Simulation summary

cubic Pd2 Si1 (Fm-3m) by PBEsol -> volume 15 Å³/atom; vs observed: Pd2 Si1 (P-62m): volume = 13.94 Å³/atom (diffraction)